TlScTe2 in P4/mmm; PBEsol (remark: without LO-TO splitting); highest phonon wavenumber at q = 0 (without LO–TO splitting) 105 1/cm
GeSiP$_2$O in Cc; r²SCAN; calculated min. direct gap 1.537 eV
Re$_2$Ag in Cmmm; vdW-DF; calculated band gap 0.0 eV
Sc2TaVO8 in I-4, -1.5% biaxial strain in the (001) plane; r2SCAN+rVV10; calculated min. direct gap 2.900 eV
CsPbClBr2 in P4/mmm, -1.5% uniaxial strain along [100]; LDA; effective mass of electrons 0.17 m_e
HfTa$_4$C$_5$ in Immm, +0.5% axial strain in the [001] direction; PBE; mean density of states in a window of roughly ±0.2 eV centred on E$_F$ 0.273 states/eV per atom; ΔE vs. the undeformed cell 0.357 meV/atom; axial stress under uniaxial loading (tensile positive) 2.365 GPa
Ge5Si3 in Cm, -2% uniaxial strain along [010]; PBE; cell volume per atom 22 Å³/atom
Pt$_2$ZnCoO$_4$ in P2/m, -1% equibiaxial strain in (100); PBEsol; mean density of states in a window of roughly ±0.2 eV centred on E$_F$ 0.590 states/eV per atom; ΔE vs. the undeformed cell 2.949 meV/atom; average in-plane stress (tensile positive) -4.325 GPa
MnFeCo$_6$ in P4/mmm; PET-OMat-S (machine-learned potential); cell volume per atom 11 Å³/atom
TiN in P$\bar{6}$m2, at the lattice parameters of WN; PBE; magnetic moment 0.4 μB/atom
CoPt$_2$RuSi$_4$ in Pm, under 4.5 GPa pressure; PBEsol; mean density of states in a window of roughly ±0.2 eV centred on E$_F$ 0.302 states/eV per atom; largest single-site spin moment (m$_{max}$) 0.034 μB
h-WO$_3$ in P6/mmm, +3% axial strain in the [1$\bar{1}$00] direction; RPBE (remark: doubtful); hole effective mass (harmonic mean over directions) 1.871 m_e
Pt$_2$Cu$_3$ in R$\bar{3}$m; PBE; unit-cell parameter a 2.704 Å; unit-cell edge length c 32.28 Å; crystallographic density D$_x$ 14.15 g/cm³; average nearest-neighbor distance 2.586 Å; minimum first-shell distance around Cu 2.535 Å; largest Cu–ligand distance in the first coordination shell 2.704 Å
ZrNbNi$_2$ in Pm, -1.2% axial strain in the [010] direction; PET-OMAD-S (machine-learned potential); ΔE vs. the undeformed cell 0.586 meV/atom; axial stress under uniaxial loading (tensile positive) -1.095 GPa
L10 FeNi in P4/mmm, +1% equibiaxial strain in (001); PBEsol (remark: without LO-TO splitting); highest phonon wavenumber at q = 0 (without LO–TO splitting) 299 1/cm
MgZnO$_2$ in P3m1, -2.4% equibiaxial strain in (0001); rigid-ion Morse (force field); ΔE vs. the undeformed cell 10.36 meV/atom; average in-plane stress (tensile positive) -5.951 GPa
HfMoCN in P$\bar{6}$, under 4 GPa pressure; PBEsol; calculated band gap 0.0 eV
W$_3$TiSi$_5$ in Cm; SevenNet-l3i5 (machine-learned potential); shear modulus (VRH average) 70.37 GPa; Hill Young's modulus E$_H$ 189.7 GPa; Poisson's ratio (Voigt–Reuss–Hill average) 0.348; longitudinal sound speed in the polycrystalline material 5.583 km/s; aggregate shear-wave velocity V$_S$ 2.697 km/s; Debye temperature derived from elastic moduli 373.5 K
InAlP2 in P3m1; PBEsol; cell volume per atom 23 Å³/atom
CuAu-type NaBi; r²SCAN; mean density of states in a window of roughly ±0.2 eV centred on E$_F$ 0.338 states/eV per atom; average Fermi velocity 11.39 10⁵ m/s
LiAgH$_2$O$_2$ in Pma2; PBEsol; effective mass of electrons 1.08 m_e
WMo3Te8 in Imm2; LDA; cell volume per atom 24 Å³/atom
Cs$_2$Zn$_3$ZrF$_{12}$ in R$\bar{3}$m; HSE06; calculated min. direct gap 6.001 eV
layered Li$_2$MnO$_3$, +1.6% axial strain in the [010] direction; PBE+U; largest single-site spin moment (m$_{max}$) 2.927 μB [observed: unstrained Li2MnO3 (C2/m): ordered moment 2.296 μB (single crystal, for Mn, 10 K, single-crystal neutron diffraction)]
YAlO3 in R-3c; PBEsol; ε(0) 57 [observed: YAlO3 (Pnma): static permittivity 16 (298 K)]
Cu$_2$InScO$_4$ in P2/m; MACE-MPA-0+D3(BJ) (machine-learned potential); shear modulus (VRH average) 35.90 GPa; Hill Young's modulus E$_H$ 98.64 GPa; Poisson's ratio (Voigt–Reuss–Hill average) 0.374; longitudinal sound speed in the polycrystalline material 5.734 km/s; aggregate shear-wave velocity V$_S$ 2.574 km/s; Debye temperature derived from elastic moduli 363.6 K
YScInN$_3$ in P3m1, +2.4% shear, axes [11$\bar{2}$0] and [0001]; AM05; calculated band gap 1.1 eV
TaPb$_2$CGe$_2$ in P3m1; PBE; crystallographic density D$_x$ 9.135 g/cm³; average nearest-neighbor distance 2.508 Å; unit-cell parameter a 3.363 Å; unit-cell edge length c 13.97 Å; avg. 1NN shell distance (Ta site) 1.935 Å
antifluorite Mg$_2$Ge in Fm$\bar{3}$m, under 3 GPa pressure; r²SCAN; effective mass of electrons 0.24 m_e [observed: Mg2Ge (CaF2 type, Fm-3m) at ambient pressure: electron mass 0.18 m_e (lowest conduction subband at X)]
RbO$_3$Br in R3m, at the lattice parameters of CsO$_3$Br; PBEsol; calculated band gap 4.0 eV
Mn5Ga3Al2 in C2/m, spins alternating (010) planes; PBE; magnetic moment 0.0 μB/atom
CdHgS$_2$ in P3m1, P3m1 chemical order, 33% hetero-pairs; TPSS (remark: doubtful: it includes the strain energy of another functional's geometry); heat of formation -0.3 eV/atom